KPt2S3 (R-3m); r²SCAN+rVV10; total magnetic moment per atom: 0.00 μB per atom
GaGeI5 (P-1); r²SCAN+D4; total magnetic moment per atom: 0.00 μB per atom
NaEuW2O6 (Imm2); DFT-r2SCAN; total magnetic moment per atom: 0.68 μB per atom
manganese monofluoride (I4/mmm); r²SCAN+U; total magnetic moment per atom: 0.00 μB per atom
GdBC (Cmmm); DFT-r2SCAN; total magnetic moment per atom: 2.39 μB per atom
CdPoO3 (P213); r²SCAN+rVV10; total magnetic moment per atom: 0.00 μB per atom
UNpMoB6 (Pbam); DFT-r2SCAN; total magnetic moment per atom: 0.00 μB per atom
Ni2In-type MnPtGa; DFT-PBE; total magnetic moment per atom: 0.00 μB per atom; vs expt.: saturation moment per atom = 0.8767 μB (Ni2In type, powder, 4 K, VSM magnetometry)
KNaAl2S4 (C2); HSEsol; total magnetic moment per atom: 0.00 μB per atom
Rb3TaS4 (I-43m); DFT-PBE; total magnetic moment per atom: 0.00 μB per atom
Fe2TeO6 (Cm); r²SCAN+rVV10; total magnetic moment per atom: 0.00 μB per atom
Cu5O2Cl6 (P-1); r²SCAN+rVV10; total magnetic moment per atom: 0.00 μB per atom